DFT results

PET-OMat-S (machine-learned potential) run on FeTaO4 (space group P21/c), +2.4% uniaxial strain along [100], other dimensions held finished: strain energy = 5.528 meV atom⁻¹, uniaxial stress (tension positive) = 6.354 GPa
PBEsol run on InGaAlP3 (space group P3m1), -2% biaxial strain in the (0001) plane (remark: without LO-TO splitting) finished: ω_max(Γ) = 444 cm-1
HSE06@PBE run on AgNbO3 (space group R-3), on the lattice of NaNbO3 finished: calculated smallest direct gap = 4.244 eV; vs lab value: unstrained AgNbO3 (Pbcm): band gap 2.8 eV (polycrystal, UV-vis absorption)
optB88-vdW run on Ag2GaAlS4 (space group Fmm2) (remark: doubtful: it includes the strain energy of another functional's geometry) finished: energy relative to the ordered I-4 structure = 32.84 meV atom⁻¹
PBE0@PBE run on demicheleite-(I) (BiSI), +3% uniaxial strain along [010], other dimensions held finished: calculated smallest direct gap = 3.159 eV; vs lab value: unstrained BiSI (Pnma): smallest direct gap 1.63 eV (room-temperature photoluminescence peak)
PBE0 run on Al2PAs (space group R3m) finished: calculated smallest direct gap = 3.611 eV
PBEsol run on TaNbN (space group P3m1) finished: density of states N(E) averaged over approximately E_F ± 0.2 eV = 0.373 states/eV per atom, average v_F = 6.467 10⁵ m/s
PBE+D3(BJ) run on WMoS2Se2 (space group Cm), +3.6% uniaxial strain along [001], other dimensions held finished: mean NN distance = 2.455 Å, smallest first-neighbour distance of tungsten = 2.412 Å, longest W–neighbour distance in the first coordination sphere = 2.555 Å
PBE run on 4H-SiC (space group P63mc), started as P63mc finished: energy relative to the P3m1 phase = -0.88 meV atom⁻¹
rigid-ion Morse (force field) run on rutile TiO2 (space group P42/mnm), -1% uniaxial strain along [100] finished: strain energy = 0.852 meV atom⁻¹, uniaxial stress (tension positive) = -2.600 GPa
PBE+D3(BJ) run on Mo3VS8 (space group Imm2), +4.5% shear strain between [100] and [001] finished: calculated band gap = 0.00 eV
PBE run on CrN (space group P-6m2), +1.2% biaxial strain in the (11-20) plane finished: density of states N(E) averaged over approximately E_F ± 0.2 eV = 0.716 states/eV per atom, average v_F = 3.262 10⁵ m/s, strain energy = 5.683 meV atom⁻¹, mean biaxial stress (tension positive) = 10.07 GPa
PBEsol run on Au3Cd2 (space group C2/m), -1% uniaxial strain along [010] finished: density of states N(E) averaged over approximately E_F ± 0.2 eV = 0.270 states/eV per atom, strain energy = 0.023 meV atom⁻¹, uniaxial stress (tension positive) = 0.038 GPa
rev-vdW-DF2 run on delta-MoN (space group P63mc), -0.75% biaxial strain in the (0001) plane finished: density of states N(E) averaged over approximately E_F ± 0.4 eV = 0.398 states/eV per atom
PET-OMat-S (machine-learned potential) run on MgNiO2 (space group C2/m), +1.5% biaxial strain in the (001) plane, other dimensions held finished: strain energy = 5.294 meV atom⁻¹, mean biaxial stress (tension positive) = 5.807 GPa
LDA (VWN) run on ZrSSe, sheet, on the lattice of SnSSe finished: calculated band gap = 0.53 eV
PBE+U run on CsRbCrF6 (space group Cmcm) finished: a-axis lattice constant = 6.081 Å, unit cell dimension b = 15.02 Å, unit-cell edge length c = 7.274 Å
LDA run on Ag (space group Fm-3m), at 2.5 GPa finished: density of states N(E) averaged over approximately E_F ± 0.2 eV = 0.271 states/eV per atom, average v_F = 13.96 10⁵ m/s, intraband plasma frequency ω_p (isotropic average) = 9.053 eV, ρ_0λ averaged over transport directions = 8.538 10⁻¹⁶ Ω m²; vs lab value: Ag (Fm-3m) at ambient pressure: plasma energy 9 eV (approximate, Drude plasma energy)
PBE run on δ-Ni2Al3 (space group P-3m1) finished: E_form = -0.62 eV/atom; vs lab value: formation enthalpy -67.5 kcal/mol (298 K)
r2SCAN run on Cu3CoSb2 (space group P4mm) (remark: doubtful: it includes the strain energy of another functional's geometry) finished: E_form = 0.15 eV/atom
revTPSS run on CaFeOS (space group Cmc21), at 2 GPa finished: maximum spin magnetic moment on a single atom = 3.089 Bohr magnetons
HSE06@PBE run on NaLaSn2O6 (space group Fm-3m), at 2.5 GPa finished: calculated smallest direct gap = 3.666 eV
SevenNet-l3i5 (machine-learned potential) run on Na2OsSe4 (space group P-62m) finished: C44 = 11.10 GPa
PBE run on wurtzite AlN (space group P63mc), -1% biaxial strain in the (0001) plane finished: relative change in the (0001) interplanar spacing = 0.537 %
PBE run on hexagonal WC (space group P-6m2), -1.5% biaxial strain in the (0001) plane finished: volume per atom = 10.3 A^3/atom; vs lab value: unstrained WC (P-6m2): volume 10.38 Å³/atom (300 K, diffraction)
PBE run on Mg3CdZn2S6 (space group P3m1) finished: bulk modulus = 59 GPa
PBE run on Fe2CoZn (space group P4/mmm), on the lattice of Fe2CoAl finished: density of states N(E) averaged over approximately E_F ± 0.2 eV = 0.577 states/eV per atom, average v_F = 3.382 10⁵ m/s, degree of spin polarisation around E_F = -49.87 %, arithmetic mean of the Voigt and Reuss shear moduli = 60.71 GPa, modulus of elasticity (Hill average) = 162.4 GPa, C11 = 193.3 GPa
PBEsol run on WNbSe2Te2 (space group P3m1) (remark: doubtful: the average over energy may be far from the value at the Fermi level itself, and can even change the other way) finished: density of states N(E) averaged over approximately E_F ± 0.2 eV = 0.587 states/eV per atom
PET-OMAD-S (machine-learned potential) run on Ga5As2Sb3 (space group R3m), +1.5% uniaxial strain along [0001] finished: strain energy = 1.756 meV atom⁻¹, uniaxial stress (tension positive) = 1.412 GPa
GFN1-xTB (tight binding) run on SiSn (space group P3m1) finished: volume per atom = 27.3 A^3/atom
PBE run on D022 NbAl3 (remark: doubtful) finished: basal-plane Drude plasma energy ħω_p = 1.559 eV, unscreened plasma frequency along c = 1.763 eV, bulk resistivity × MFP, c direction = 55.09 10⁻¹⁶ Ω m²
revPBE run on Ta3Mo3C4Si2 (space group P-3m1) finished: calculated band gap = 0.00 eV